DFT results

With SevenNet-0 (machine-learned potential), we obtain for Ag2NiSn (Pm) a shear modulus (Hill average) of 10.17 GPa, a Young's modulus (Hill average) of 29.23 GPa, a Poisson's ratio (Hill average) of 0.437, a longitudinal speed of sound in a polycrystal of 3.118 km/s, a transverse speed of sound in a polycrystal of 1.045 km/s and an elastic Debye temperature of 136.3 K. Calculations on Ti4CN3 (R-3m) (ε_biax = -1.5% in the (0001) plane) with CHGNet 0.3.0 (machine-learned potential) yield a volume of 10 Å³/atom. Calculations on SnSi4C5 (R3m) (ε_biax = +1.5% in the (10-10) plane) with PET-MAD-S 1.6 (machine-learned potential) yield an energy relative to the unstrained cell of 7.458 meV/atom and a mean in-plane stress, positive in tension of 6.793 GPa. With PET-OMat-S (machine-learned potential), we obtain for V2NbMoO8 (Cmmm) ((100) in-plane biaxial strain of +2%, no out-of-plane cell relaxation) (remark: doubtful: it relaxed to a cell whose proportions differ from the given one's by over 8%) an energy relative to the unstrained cell of 4.355 meV/atom and a mean in-plane stress, positive in tension of 9.007 GPa. Calculations on RuFe4 (Fmmm) with MACE-MPA-0 (machine-learned potential) yield a volume of 12 Å³/atom. With DFT-PBEsol, we obtain for Ti4CoNiCu2 (P4mm) a net moment of 0.1 μB/atom. Calculations on HfZr2Nb2N5 (Cm) (uniaxially strained by +1.5% along [010]) with DFT-PBEsol yield a density of states within about 0.2 eV of the Fermi level of 0.318 states/eV per atom and a uniaxial stress, positive in tension of 5.823 GPa. Calculations on α-BiFeO3 (ε_biax = -4.5% in the (0001) plane) with DFT-PBE (remark: not the ground state) yield a volume of 12 Å³/atom. In the lab, unstrained BiFeO3 (R3c) shows a volume of 12.36 Å³/atom (296 K, diffraction). Calculations on Heusler Rh2CuSn ((001) in-plane biaxial strain of +3.6%, no out-of-plane cell relaxation) with MACE-MPA-0 (machine-learned potential) yield a lowest optical phonon at the zone centre (negative if imaginary) of 130.0 cm⁻¹. Calculations on Hf4PtSi3 (Pm) ((001) in-plane biaxial strain of +4.5%, no out-of-plane cell relaxation) with DFT (LDA) yield a density of states within about 0.2 eV of the Fermi level of 0.631 states/eV per atom. Calculations on B2 AuMg (Pm-3m) (uniaxially strained by +3.6% along [001]) with SCAN (remark: doubtful) yield an energy relative to the unstrained cell of 3.133 meV/atom. Calculations on CsCl-type LiAu (ε_biax = +3% in the (111) plane) with AM05 yield a density of states within about 0.2 eV of the Fermi level of 0.231 states/eV per atom, a mean Fermi velocity of 11.34 10⁵ m/s, an energy relative to the unstrained cell of 12.87 meV/atom and a mean in-plane stress, positive in tension of 4.382 GPa. Calculations on Cd2Co3O5 (I-4m2) with PET-OMat-S (machine-learned potential) (remark: without LO-TO splitting) yield a top optical phonon of 497 cm-1. With HSE06@PBE, we obtain for NaInTe2 (I4/mcm) (external pressure of 0.5 GPa) a calculated smallest direct gap of 1.476 eV. With DFT-PBEsol, we obtain for Be2Zn2STe3 (Cm) (ε_biax = +3% in the (001) plane) a volume of 23 Å³/atom. Calculations on B2 NiMn (Pm-3m) with DFT (LDA) yield a volume of 11 Å³/atom. In experiments on it, the volume is 13.23 Å³/atom (diffraction). Calculations on In3Sc2AlN6 (P31m) with DFT (LDA) yield a calculated band gap of 1.6 eV. Calculations on WN2 (P63/mmc) (-2.4% uniaxial strain along [0001]) with DFT-PBE yield a mean transverse strain of 0.677 %. Calculations on BaTiIr6Si4 (P6/mmm) with DFT-PBEsol yield a density of 12.32 g/cm³, a mean distance to the nearest neighbour of 2.538 Å, a lattice constant a of 5.561 Å, a lattice constant c of 7.299 Å and a mean distance from the Ti site to its 20 nearest neighbours of 3.304 Å. Calculations on zinc blende GaAs (F-43m) (ε_biax = +3% in the (001) plane) with SCAN yield a lowest optical phonon at the zone centre (negative if imaginary) of 256.9 cm⁻¹. Calculations on MgMnO3 (I4/mcm) with DFT-PBE yield a density of 4.356 g/cm³, a mean distance to the nearest neighbour of 1.933 Å, a lattice constant a of 5.171 Å, a lattice constant c of 7.256 Å and a mean distance from the Mg site to its 8 nearest neighbours of 2.389 Å. With SevenNet-0 (machine-learned potential), we obtain for Ca3PbF8 (Pm-3m) a volume of 15 Å³/atom. Calculations on InAlO3 (P63/mmc) (ε_biax = -0.75% in the (0001) plane) with DFT-PBEsol yield a volume of 11 Å³/atom. Calculations on hexagonal GaP (uniaxially strained by +2.4% along [11-20]) with DFT-PBEsol yield a lattice constant a of 3.833 Å, a lattice constant c of 6.294 Å, a density of 4.113 g/cm³, a mean distance to the nearest neighbour of 2.352 Å, a shortest distance from P to its first shell of neighbours of 2.352 Å and a longest distance from P to its first shell of neighbours of 2.370 Å. Measurements on GaP (P63mc) find a = 3.842, c = 6.335 Å (nanostructure, synchrotron X-ray diffraction). Measurements on unstrained GaP (zincblende, F-43m) find a density of 4.13 g/cm³ (300 K).